In experiments on PdSeS (alloy, Pbca), the band gap is 0.65 eV.
Q: What does DD-r2SCANH with spin-orbit coupling give for PdSeS (P2$_1$2$_1$2$_1$, no. 19)?
A: The computed band gap is 0.56 eV.

Q: What does r2SCAN+rVV10, averaged at 300 K give for Bi2Ge2S5 (Pnma)?
A: The mean hole mass is 1.04 mₑ.